DFT results

α-LiSiON(010) slab
functional: DFT-r2SCAN
surface energy: 0.74 J/m2

PdSe2I in Pmma
functional: optB86b-vdW
remark: the crystal is unstable
energy to give off solid I: -0.103 eV per I atom

cryolite-type Na3YCl6
functional: r2SCAN+rVV10
volume: 24.2 Å³/atom
experimental value: volume = 25.23 Å³/atom (293 K, diffraction)

Mg3(BO3)2 in Pnnm
functional: DFT-r2SCAN
formation energy: -2.88 eV/atom